Simulation summary

W5Si3-type Cr₅Si₃ by GGA-PBEsol → cell parameter a 8.988 Å, unit-cell edge length c 4.532 Å; vs observed: a = 9.188, c = 4.65 Å (T1 tetragonal)
KH (Fm-3m) by r²SCAN → cell parameter a 5.658 Å; vs observed: a = 5.7 Å (diffraction)